DFT results

| formula | symmetry | system | lab value | method | remark | result |
|---|---|---|---|---|---|---|
| ZrSnTe | P4/nmm | - | - | PBE | - | volume 24.7 Å³ per atom |
| GaAs | - | - | volume = 22.59 Å³/atom (diffraction) | vdW-DF-cx | - | volume 23.6 Å³ per atom |
| Cd3NiS4 | Amm2 | - | - | PBE | - | volume 23.7 Å³ per atom |
| SnGeSi6 | Pm | +1.5% uniaxial strain along [010], other dimensions held | - | GFN1-xTB (tight binding) | - | energy relative to the unstrained cell 2.130 meV/atom; uniaxial stress, positive in tension 1.894 GPa |
| InCuO | Cmme | - | - | LDA | - | lattice constant a 5.868 Å; lattice constant b 8.543 Å; lattice constant c 3.853 Å; density 6.684 g/cm³; mean distance to the nearest neighbour 1.972 Å |
| Ta3W3C5 | Cm | - | - | PBEsol | - | volume 11.3 Å³ per atom |
| Zr2TiN3 | C2/m | C2/m order with 50% unlike pairs | - | PBEsol | - | computed band gap 0.00 eV |
| bcc In | - | - | In (I4/mmm): volume = 26.14 Å³/atom (diffraction) | r2SCAN | - | volume 26.4 Å³ per atom |
| TeMoO6 | P4mm | - | - | PW91 | - | formation energy -1.35 eV per atom |
| SbAl3N2P2 | Pm | at 20 GPa | - | SevenNet-l3i5 (machine-learned potential) | - | volume 12.4 Å³ per atom |
| BiFeO3 | R3c | +0.5% biaxial strain in the (0001) plane | - | revTPSS | not the ground state | computed band gap 0.00 eV |
| ZnO | F-43m | - | band gap = 3.27 eV (zinc blende) | HSE06@PBE | - | computed smallest direct gap 2.351 eV |
| HfNb2CN2 | Imm2 | +2.4% uniaxial strain along [010], other dimensions held | - | PBEsol | - | mean distance to the nearest neighbour 2.211 Å; shortest distance from C to its first shell of neighbours 2.178 Å; longest distance from C to its first shell of neighbours 2.255 Å |
| Al2NP | P3m1 | - | - | PBE+D3(BJ) | - | density 3.043 g/cm³; mean distance to the nearest neighbour 2.106 Å; lattice constant a 3.293 Å; lattice constant c 11.49 Å; mean distance from the Al site to its first shell of neighbours 2.148 Å |
| PtIrGeSi | Pm | on the lattice of PtNiGeSi | - | PBE | - | computed band gap 0.00 eV |
| RuSi | P2_13 | on the lattice of CoSi | - | PBEsol | - | lowest optical phonon at the zone centre (negative if imaginary) 210.4 cm⁻¹ |